Simulation summary

SnTiSe2Te2 (space group No. 10) was studied in HSE06+D3(BJ), where its calculated band gap Eg equals 0.00 eV.

layered perovskite strontium pyroniobate (space group No. 36) (-0.8% uniaxial strain along [001]) was studied in r2SCAN meta-GGA, where its calculated band gap Eg equals 3.12 eV. Experiment gives unstrained Sr2Nb2O7 ((110) layered perovskite, Cmc21) a band gap of 4.1 eV.

Within evGW@r2SCAN, AlGaMgSe2TeS (space group No. 1) is found to have a calculated band gap Eg of 3.54 eV.

Within HLE17, Hg4BeSe3Te2 (space group No. 44) is found to have a calculated band gap Eg of 0.00 eV.

molybdenum palladium nickel germanide (MoPdNi2Ge2) (space group No. 99) (+5.4% shear strain between [110] and [001]) was studied in r2SCAN meta-GGA, where its calculated band gap Eg equals 0.00 eV.

Within HSE06 hybrid DFT, Co2Al2Sn (space group P-3m1) is found to have a calculated band gap Eg of 0.00 eV.

rutile magnesium fluoride (space group No. 136) (-3% biaxial strain in the (001) plane, other dimensions held) was studied in HSE06@PBE, where its calculated band gap Eg equals 9.84 eV. Measurements on unstrained MgF2 (P42/mnm) find a band gap of 12.4 eV (reflectance).

Within HSE06 hybrid DFT, Cu2HgSnS4 (space group I-42m) (at 6 GPa) is found to have a calculated band gap Eg of 0.88 eV. In the lab, Cu2HgSnS4 (I-42m) at ambient pressure shows a band gap of 0.83 eV (powder, UV/Vis/NIR diffuse reflectance).